Calculated properties

r2SCAN meta-GGA predicts that NiPd6Cu5 (No. 65) has a site moments (Ni) of 1.27 μB.
r2SCAN meta-GGA gives CrRu4Ga3 (No. 139) a site moments (Cr) of 2.49 μB and a site moments (Ru) of -0.31 μB.
r2SCAN+rVV10 gives C18H12CuN6S4 (No. 2) a site moments (Cu) of 0.41 μB.
r2SCAN+U gives trirutile-type Li2MoF6 a site moments (Mo) of 1.11 μB.
r2SCAN+rVV10 gives CuAl2Cl8 (No. 14) a site moments (Cu) of 0.58 μB.
r2SCAN meta-GGA predicts that Zr2AuAl3 (No. 166) has a site moments (Zr) of 0.26 μB.
r2SCAN meta-GGA predicts that hexagonal close-packed Ni has a site moments (Ni) of 0.79 μB. Experimentally, Ni (Fm-3m) has an ordered moment of 0.62 μB (for Ni, neutron scattering).
r2SCAN meta-GGA predicts that PuCuAsO (P4/nmm) has a site moments (Pu) of 4.04 μB, a site moments (Cu) of -0.08 μB, a site moments (As) of -0.10 μB and a site moments (O) of -0.06 μB.
r2SCAN+U predicts that NaUICl4 (No. 12) has a site moments (U) of 1.87 μB.
r2SCAN meta-GGA predicts that FePt8Al2 (No. 12) has a site moments (Fe) of 3.45 μB.
r2SCAN meta-GGA gives PuGa (No. 71) a site moments (Ga) of -0.09 μB.
r2SCAN+rVV10 predicts that Y6IrSb2 (P-62m) has a site moments (Ir) of 0.11 μB.
r2SCAN meta-GGA gives Sc6CoBi2 (No. 189) a site moments (Co) of 1.10 μB.
r2SCAN meta-GGA gives Mn4FeRh5 (P4/mmm) a site moments (Fe) of 3.46 μB.
r2SCAN meta-GGA predicts that MnFe2Rh (No. 119) has a site moments (Mn) of -3.66 μB and a site moments (Rh) of 0.39 μB.
r2SCAN meta-GGA gives Ra2EuSbO6 (No. 225) a site moments (Eu) of 5.93 μB.
r2SCAN meta-GGA gives NpPu2As2N2 (No. 12) a site moments (Np) of 1.69 μB, a site moments (Pu) of 4.18 μB, a site moments (As) of -0.19 μB and a site moments (N) of -0.18 μB.
r2SCAN meta-GGA gives GdPdPtIn (No. 186) a site moments (Gd) of 7.08 μB.
r2SCAN+U gives Mg30SnVO32 (No. 123) a site moments (V) of 2.23 μB.
r2SCAN meta-GGA gives ScNiPt2 (No. 139) a site moments (Sc) of -0.04 μB, a site moments (Ni) of 0.74 μB and a site moments (Pt) of 0.09 μB.
r2SCAN meta-GGA predicts that TiWCr (I4mm) has a site moments (Ti) of -0.05 μB, a site moments (W) of -0.06 μB and a site moments (Cr) of 0.33 μB.
r2SCAN+U predicts that CsTlUCl6 (No. 163) has a site moments (U) of 1.89 μB.
r2SCAN+U+rVV10 gives CsMoCl6 (No. 160) a site moments (Mo) of 0.77 μB.
r2SCAN+U+rVV10 gives Rb2VIBr5 (No. 44) a site moments (V) of 1.11 μB and a site moments (I) of -0.04 μB.